compound  symmetry  case  functional  remark  calculated band-gap energy [eV]  expt.
monoclinic RhTeBr  #11  -  PBEsol+DMFT  -  0.45  -
monoclinic BaInGa2Ge (100) surface  #5  9.7 Å film  DFT-LDA  -  0.00  -
triclinic LiC2HO2 (010) surface  #2  4.7 Å film  HSE06@PBE  -  4.45  -
Zr3TiS8  R-3m  sheet, 3 layers  DFT-LDA  -  0.43  -
monoclinic ordered AgAlS0.5Se1.5 (100) surface  #5  5.4 Å film  SCAN  doubtful: the result may owe much to the strain of another method's geometry  1.93  -
tetragonal W4Pt5Cu (101) surface  #123  10.8 Å film  HISS  -  0.00  -
YInGaN3  -  (100) slab, about 11 Å thick (on the ordered crystal's own axes), with P for the outermost N  DFT (r2SCAN)  -  0.29  -
trigonal Zr2Ni3CuGa2 (11-20) surface  #156  10.2 Å film  DFT (PBEsol)  -  0.00  -
hexagonal Hf4AuGeN2 (11-20) surface  #187  6.4 Å film  DFT-LDA  -  0.00  -
monoclinic LiTlCl4  #12  2D slab, 2 layers  DFT-LDA  -  2.23  -
orthorhombic Fe5Co6Al  #71  -  HSEsol  -  0.00  -
orthorhombic ordered Ga0.4Al0.6P0.8As0.2  #44  -  hybrid DFT (HSE06)  -  2.19  -
orthorhombic Na3Ca2BiO6 (001) surface  #70  10.0 Å film  DFT (r2SCAN)  -  2.10  -
ScSbTe  I4/mmm  (100) surface, 6.2 Å film  r2SCAN+D3(BJ)  -  0.00  -
tetragonal YSc4 (110) surface  #87  5.2 Å film  hybrid DFT (HSE06)  -  0.00  -
Sc6GeTe5  C2/m  (100) surface, 10.0 Å film  hybrid DFT (HSE06)  -  0.00  -
Ti2NbGe6  -  (001) slab, about 14 Å thick ({0001} on the underlying hexagonal axes), with Hf for the outermost Ti  hybrid DFT (HSE06)  -  0.00  -
tetragonal TiTa (100) surface  #129  14.7 Å film  hybrid DFT (HSE06)  -  0.00  -
orthorhombic Ta3MoSi2  #42  -  HSE12s+SOC  -  0.00  -
orthorhombic ordered Ga0.125Al0.875Sb0.875As0.125  #25  -  DFT (PBEsol)  -  0.39  -
cubic In6Al2PtO8  #225  -  hybrid DFT (HSE06)  -  2.00  -
orthorhombic MnCo2  #63  -  DFT-LDA  -  0.00  -
rhombohedral La2O3 (0001) surface  #167  7.7 Å film  hybrid DFT (HSE06)  -  3.30  bulk La2O3 (P-3m1): band gap = 5.4 eV (single crystal, optical absorption edge)
rhombohedral Ag5Sn  #155  -  hybrid DFT (HSE06)  -  0.00  -